Calculations on 2H-silicon carbide (No. 186) (started as wurtzite) with rev-vdW-DF2 yield a longitudinal wave velocity of the polycrystalline aggregate of 12.06 km s⁻¹, a transverse elastic wave velocity in the polycrystal of 7.639 km s⁻¹ and a Debye temperature from elastic constants of 1144 K. When SiC (3C, F-43m) is measured, the Debye temperature is 1200 K (300 K). When SiC (phase not stated) is measured, the longitudinal speed of sound is 12021 m/s (ceramic, direct sintered, density 3.147 g/cm3, ultrasonic) and the transverse speed of sound is 7485 m/s (ceramic).

With GGA-PBEsol, we obtain for L12 Pt3Sn (No. 221) (-0.75% biaxial strain in the (110) plane) a calculated VBM–CBM gap of 0.00 eV.

Calculations on ZrOS (P-4m2) with PBE+D3(BJ) yield a unit cell dimension a of 3.715 angstrom, a cell parameter along the c axis of 8.331 angstrom, a mass per unit volume of 4.022 g/cm³ and an average nearest-neighbor distance ⟨dNN⟩ of 2.205 angstrom. Experiment gives ZrOS (cubic, P213) a density of 4.87 g/cm³.

Calculations on CaAl2TiO6 (No. 155) with GGA-PBEsol yield an atomic volume of 9.6 Å^3/atom.

With GGA-PBE, we obtain for LiLa2RuO6 (P21/c) (-0.75% biaxial strain in the (100) plane) (remark: not the ground state) a unit cell dimension a of 5.564 angstrom, a b of 5.734 angstrom, a cell parameter along the c axis of 9.543 angstrom, a mass per unit volume of 6.402 g/cm³, an average nearest-neighbor distance ⟨dNN⟩ of 2.068 angstrom and a distance from ruthenium to the closest atom in its first coordination shell of 1.965 angstrom. When LiLa2RuO6 (P21/c) is measured, a = 5.553, b = 5.601 Å (295 K, powder X-ray diffraction, on the paper's own axes).

Calculations on AlB2 (P6/mmm) (-3% biaxial strain in the (0001) plane) with AM05 yield a calculated VBM–CBM gap of 0.00 eV.

Calculations on rutile germania (+2% uniaxial strain along [001]) with GW (G0W0@PBE) yield a calculated direct gap Eg,dir of 3.039 eV. Measurements on unstrained GeO2 (rutile, P42/mnm) find a band gap of 4.68 eV.

Calculations on In3AlSb2Bi2 (No. 8) with PET-OMat-S (machine-learned potential) yield a B0 of 35 GPa.

Calculations on Zr2CSi (Pmmn) with GGA-PBE yield an E_f of -0.69 eV per atom.

Calculations on Li8GeO6 (No. 148) (+1.6% biaxial strain in the (0001) plane, other dimensions held) with GGA-PBEsol yield an average nearest-neighbor distance ⟨dNN⟩ of 1.937 angstrom, a distance from germanium to the closest atom in its first coordination shell of 1.969 angstrom and a distance from Ge to its farthest first-shell neighbor of 1.969 angstrom.

With GGA-PBEsol, we obtain for Ga6InAlN8 (No. 111) (+1% biaxial strain in the (001) plane, other dimensions held) a total energy per atom referenced to zero strain of 2.689 meV per atom and a mean in-plane normal stress in the tension-positive convention of 3.822 GPa.

With SevenNet-l3i5+D3(BJ) (machine-learned potential), we obtain for magnesium metasilicate (No. 72) an atomic volume of 14.1 Å^3/atom. Experimentally, MgSiO3 (Pbca) has a volume of 10.42 Å³/atom (diffraction).

Calculations on Li2CdSiSe4 (No. 82) with PET-MAD-S 1.6 (machine-learned potential) yield a lowest optical phonon frequency at Γ (imaginary shown as negative) of 60.26 cm^-1.

Calculations on 1T-hafnium diselenide (No. 164) (-1.6% uniaxial strain along [11-20]) with PBE+D3(BJ) yield an atomic volume of 23.9 Å^3/atom.

Calculations on Ba2CeCu3O7 (No. 47) with GGA-PBEsol yield a near-Fermi-level density of states (DOS, window half-width ≈ 0.4 eV) of 0.334 states/eV per atom.

With MACE-MPA-0+D3(BJ) (machine-learned potential), we obtain for As4OSe4Te (No. 8) (remark: without LO-TO splitting) a top zone-centre optical mode of 561 cm^-1.

Calculations on LaCr2BO6 (R32) (+2.25% shear strain between [1-100] and [0001]) with HSE yield a calculated direct gap Eg,dir of 3.944 eV and a largest atomic spin magnetic moment of 2.805 Bohr magnetons.

Calculations on NbZr3O8 (No. 25) with GGA-PBE yield an E_f of -3.11 eV per atom.

With GFN1-xTB (tight binding), we obtain for SiSn (No. 186) a relative energy vs. the P2/c polymorph of 438.4 meV per atom.

Calculations on BaSrCuO3 (Imm2) (-0.75% biaxial strain in the (001) plane) with SevenNet-l3i5 (machine-learned potential) yield a total energy per atom referenced to zero strain of 0.877 meV per atom and a mean in-plane normal stress in the tension-positive convention of -1.163 GPa.

With MACE-MPA-0 (machine-learned potential), we obtain for Li2NbBiO6 (R3) (+2% uniaxial strain along [0001]) an atomic volume of 12.6 Å^3/atom.

With PET-MAD-S 1.6 (machine-learned potential), we obtain for V2W3 (No. 12) (+3.6% uniaxial strain along [001], other dimensions held) a total energy per atom referenced to zero strain of 20.00 meV per atom and a uniaxial stress (+ tensile, − compressive) of 11.50 GPa.

With HSE, we obtain for Sn2Ge3Se3Te2 (No. 160) (remark: doubtful: the step to a band edge, which was taken from another method's bands, may not hold here) a calculated VBM–CBM gap of 0.29 eV.

Calculations on Ni2SeS (No. 187) with PET-OMat-S (machine-learned potential) yield a lowest optical phonon frequency at Γ (imaginary shown as negative) of 96.86 cm^-1.